At the DFT (r2SCAN) level, Zr2TaNb2N5 (Imm2) shows an average volume per atom of 11 Å³/atom.
According to PET-OMAD-S (machine-learned potential), rocksalt LaSe has an average volume per atom of 27 Å³/atom. Experiment gives it a volume of 27.60 Å³/atom (diffraction).
At the PBE+D4 level, β-cristobalite SiO2 (I-42d) shows an average volume per atom of 14 Å³/atom. Experiment gives SiO2 (P3221) a volume of 12.54 Å³/atom (diffraction).
At the rigid-ion Morse (force field) level, SiGeO4 (Cmmm) shows an average volume per atom of 9 Å³/atom.
According to rVV10, W2Nb2Se3STe4 (P3m1) has an average volume per atom of 24 Å³/atom.
At the PET-OMat-S (machine-learned potential) level, KNdTe2 (R-3m) shows an average volume per atom of 38 Å³/atom. Measurements on KNdTe2 (R-3m) find a volume of 36.97 Å³/atom (diffraction).
At the DFT (PBEsol) level, RbNaClI (P4mm) shows an average volume per atom of 37 Å³/atom.
At the DFT (r2SCAN) level, zinc-blende GaP (F-43m) shows an average volume per atom of 20 Å³/atom. When it is measured, the volume is 20.24 Å³/atom (diffraction).
At the DFT (PBEsol) level, rock-salt HfC (Fm-3m) shows an average volume per atom of 12 Å³/atom.
At the DFT-LDA level, Li4AlGa3C4 (P-43m) shows an average volume per atom of 10 Å³/atom.
According to MACE-MPA-0 (machine-learned potential), Hf2ZrTiO8 (I-4) has an average volume per atom of 11 Å³/atom.
At the DFT (PBEsol) level, corundum V2O3 (R-3c) shows an average volume per atom of 9 Å³/atom. In experiments on it, the volume is 9.91 Å³/atom (diffraction).
At the MACE-MPA-0 (machine-learned potential) level, VW2Si6 (Immm) shows an average volume per atom of 13 Å³/atom.
At the DFT (PBE) level, BaSrZrTiO6 (Pmmm) shows an average volume per atom of 14 Å³/atom.
At the DFT (PBEsol) level, Mo2CSi (Pmn2_1) shows an average volume per atom of 13 Å³/atom.
According to DFT (PBEsol), ferroelectric NaNO2 has an average volume per atom of 13 Å³/atom. In experiments on it, the volume is 13.83 Å³/atom (diffraction).
According to DFT (PBEsol), Y2InN3 (P4/mmm) has an average volume per atom of 14 Å³/atom.
At the DFT-LDA level, NiAl2 (Immm) shows an average volume per atom of 13 Å³/atom.
At the PBE+D3(BJ) level, NbW3S4Se4 (Cm) shows an average volume per atom of 19 Å³/atom.
At the MACE-MPA-0 (machine-learned potential) level, ScBN2 (C2/m) shows an average volume per atom of 10 Å³/atom.
At the MACE-MPA-0 (machine-learned potential) level, CoAgAl2 (P4/mmm) shows an average volume per atom of 14 Å³/atom.
At the DFT-LDA level, WSeTe (P-3m1) shows an average volume per atom of 22 Å³/atom.
According to PET-OMat-S (machine-learned potential), Na3LiAgCl3Br2 (Imm2) has an average volume per atom of 23 Å³/atom.
According to DFT (PBEsol), Hf2ZrC3 (P-3m1) has an average volume per atom of 12 Å³/atom.